Calculated properties

| Compound | Space group | Case | Method | Remark | Result | experiment |
|---|---|---|---|---|---|---|
| CoCu | C2/m | +1.6% uniaxial strain along [100] | PET-OMat-S (machine-learned potential) | - | energy relative to the unstrained cell 1.413 meV/atom; uniaxial stress, positive in tension 2.471 GPa | - |
| ordered Hf0.75Zr0.25S2 | P-42m | - | GGA-PBEsol | - | volume 19.8 Å³ per atom | - |
| ordered ReSe0.5Te1.5 | P21/m | - | PET-OMAD-S (machine-learned potential) | doubtful: it includes the strain energy of another functional's geometry | formation energy -0.04 eV per atom | - |
| EuPbTe2 | R-3m | -0.8% uniaxial strain along [0001] | PET-OMat-S (machine-learned potential) | - | energy relative to the unstrained cell 0.224 meV/atom; uniaxial stress, positive in tension -0.250 GPa | - |
| In3Mn3V2O14 | P31m | - | PBE+U | - | volume 14.2 Å³ per atom | - |
| In3AuP4 | Pmmm | - | GGA-PBEsol | - | density of states within about 0.2 eV of the Fermi level 0.365 states/eV per atom | - |
| B2 RuSi | - | - | PET-MAD-S 1.6 (machine-learned potential) | without LO-TO splitting | highest zone-center phonon 246 cm⁻¹ | - |
| SnGeSi2O8 | C2 | +0.8% strain applied along the [100] axis | GGA-PBEsol | - | volume 15.4 Å³ per atom | - |
| In6PAs4Sb | Pm | +1% biaxial strain in the (001) plane | PET-OMAD-S+D3(BJ) (machine-learned potential) | - | volume 28.2 Å³ per atom | - |
| KB2C6 | Amm2 | +0.5% strain applied along the [010] axis | GGA-PBE | - | calculated band gap 0.00 eV | - |
| AgNiPdSn | P3m1 | - | GGA-PBE | - | mean Fermi velocity 3.594 10⁵ m/s | - |
| Sr4Mn3P5 | Amm2 | - | GGA-PBE | - | volume 22.7 Å³ per atom | - |
| B2PN | P-4m2 | - | GGA-PBE | - | formation energy -0.27 eV per atom | - |
| ordered Si0.6Ge0.4 | R-3m | - | LDA | - | density of states within about 0.2 eV of the Fermi level 0.413 states/eV per atom | - |
| AlGa2As3 | P3m1 | - | GFN1-xTB (tight binding) | - | elastic Debye temperature 288.0 K | - |
| SnVS4 | - | 2D sheet | GGA-PBE | - | density of states within about 0.2 eV of the Fermi level 0.423 states/eV per atom; spin polarisation near the Fermi level 61.54 %; largest spin moment on one atom 0.747 μB | - |
| NbWS2Se2 | P3m1 | - | rev-vdW-DF2 | - | volume 19.9 Å³ per atom | - |
| Ca2Mn6AsP4 | I4mm | - | GGA-PBE | - | volume 15.0 Å³ per atom | - |
| 4H diamond (C) | - | - | GGA-PBEsol | - | lowest optical phonon at the zone centre (negative if imaginary) 388.9 cm⁻¹ | - |
| Y2Sc2AlN5 | Cm | -1.2% strain applied along the [100] axis | GGA-PBEsol | - | longest distance from Al to its first shell of neighbours 2.319 Å; mean transverse strain 0.306 % | - |
| AuSi2N3 | Cmc21 | +2.4% biaxial strain parallel to (100) | r²SCAN | - | longest distance from Si to its first shell of neighbours 1.809 Å; strain normal to the (100) plane -1.352 % | - |
| InVGe2 | R3m | - | revPBE | - | volume 20.2 Å³ per atom | - |
| LiInAuSn | F-43m | - | GGA-PBEsol | doubtful | mean Fermi velocity 8.716 10⁵ m/s | - |
| ordered Mg0.25Zn0.75O | P3m1 | - | LDA | - | volume 11.6 Å³ per atom | - |
| Si2GeO6 | C2 | - | rigid-ion Morse (force field) | - | volume 13.7 Å³ per atom | - |
| AlNO4 | P3121 | - | r²SCAN | doubtful | hole mass (harmonic mean over directions) 6.830 m_e | - |
| Al7P3As2Sb2 | R3m | - | WC | - | volume 23.8 Å³ per atom | - |
| Cd2AsCl | P3m1 | -1% uniaxial strain along [0001] | GGA-PBEsol | without LO-TO splitting | highest zone-center phonon 213 cm⁻¹ | - |
| cubic SrSnO3 | Pm-3m | at 5 GPa | GW (G₀W₀@PBE) | - | calculated band gap 3.54 eV | SrSnO3 (Pnma) at ambient pressure: band gap 4.1 eV |
| B20 CoSi | - | - | r²SCAN | - | density 6.864 g/cm³; mean distance to the nearest neighbour 2.293 Å; lattice constant a 4.383 Å; mean distance from the Co site to its 7 nearest neighbours 2.348 Å | density 6.571 g/cm³ (FeSi type, X-ray), a = 4.447 Å (FeSi type (B20), X-ray diffraction) |
| SnGe3Si2N8 | Pm | - | GGA-PBE | - | lattice constant a 8.021 Å; lattice constant b 3.101 Å; lattice constant c 8.135 Å; density 4.755 g/cm³; mean distance to the nearest neighbour 1.813 Å; β of the conventional cell 119.4 ° | - |
| HfMoCN | P-6 | pressure: 12 GPa | GGA-PBEsol | - | calculated band gap 0.00 eV | - |